Calculated properties

Cr1 O4 Sb1 (Cmmm, #65) was studied in r2SCAN+rVV10, where its maximum local magnetic moment equals 2.40 μ_B, its saturation magnetisation μ_0M_s equals 0.00 T and its FM stabilisation energy against the most favourable competing order equals -5 meV per magnetic atom.
F7 V2 (Pna21, #33) was studied in r2SCAN+U+rVV10 (remark: the magnetic order is undecided), where its maximum local magnetic moment equals 1.52 μ_B, its saturation magnetisation μ_0M_s equals 0.00 T and its FM stabilisation energy against the most favourable competing order equals -4 meV per magnetic atom.
Ca1 Co5 (P6/mmm, #191) was studied in DFT (r2SCAN), where its maximum local magnetic moment equals 1.98 μ_B, its saturation magnetisation μ_0M_s equals 1.21 T, its absolute DOS spin polarization at EF equals 73 % and its FM stabilisation energy against the most favourable competing order equals 168 meV per magnetic atom.
As3 Mn8 Na3 Te5 (Pmm2, #25) was studied in r2SCAN+rVV10, where its maximum local magnetic moment equals 4.02 μ_B, its saturation magnetisation μ_0M_s equals 0.00 T and its FM stabilisation energy against the most favourable competing order equals -410 meV per magnetic atom.
Within r2SCAN+U, Mo3 O8 (Cmmm, #65) (remark: the magnetic order is undecided) is found to have a maximum local magnetic moment of 0.74 μ_B, a saturation magnetisation μ_0M_s of 0.07 T, an absolute DOS spin polarization at EF of 21 % and a FM stabilisation energy against the most favourable competing order of 0.0 meV per magnetic atom.
Mo2O5 (Cmmm) was studied in r2SCAN+U, where its maximum local magnetic moment equals 0.66 μ_B, its saturation magnetisation μ_0M_s equals 0.25 T, its absolute DOS spin polarization at EF equals 100 % and its FM stabilisation energy against the most favourable competing order equals 7 meV per magnetic atom.
Within r2SCAN+rVV10, Cu1 Eu2 Ga1 Sn2 (P3m1, #156) (remark: the magnetic order is undecided) is found to have a maximum local magnetic moment of 6.82 μ_B, a saturation magnetisation μ_0M_s of 1.11 T, an absolute DOS spin polarization at EF of 60 % and a FM stabilisation energy against the most favourable competing order of 1.4 meV per magnetic atom.
LuScCo4Al2 (P4/mmm) was studied in DFT (r2SCAN), where its maximum local magnetic moment equals 0.99 μ_B, its saturation magnetisation μ_0M_s equals 0.00 T, its absolute DOS spin polarization at EF equals 0.0 % and its FM stabilisation energy against the most favourable competing order equals -22 meV per magnetic atom.
Sr2TiRuO6 (P4/mbm) was studied in DFT (r2SCAN) (remark: the magnetic order is undecided), where its maximum local magnetic moment equals 1.13 μ_B, its saturation magnetisation μ_0M_s equals 0.19 T, its absolute DOS spin polarization at EF equals 100 % and its FM stabilisation energy against the most favourable competing order equals 0.0 meV per magnetic atom.
In experiments on Mn1 Na1 O2 (C2/m), the ordered moment is 2.92 μB (for Mn, neutron powder diffraction). Mn1 Na1 O2 (Pmmn, #59) was studied in hybrid DFT (HSE06), where its maximum local magnetic moment equals 3.28 μ_B, its saturation magnetisation μ_0M_s equals 0.00 T and its FM stabilisation energy against the most favourable competing order equals -76 meV per magnetic atom.
Within DFT (r2SCAN), Bi2 Fe1 K1 O6 (R3, #146) is found to have a maximum local magnetic moment of 3.75 μ_B, a saturation magnetisation μ_0M_s of 0.00 T and a FM stabilisation energy against the most favourable competing order of -131 meV per magnetic atom.
Cl2 N4 Tc1 (I4/mmm, #139) was studied in r2SCAN+rVV10, where its maximum local magnetic moment equals 0.51 μ_B, its saturation magnetisation μ_0M_s equals 0.00 T, its absolute DOS spin polarization at EF equals 0.0 % and its FM stabilisation energy against the most favourable competing order equals -6 meV per magnetic atom.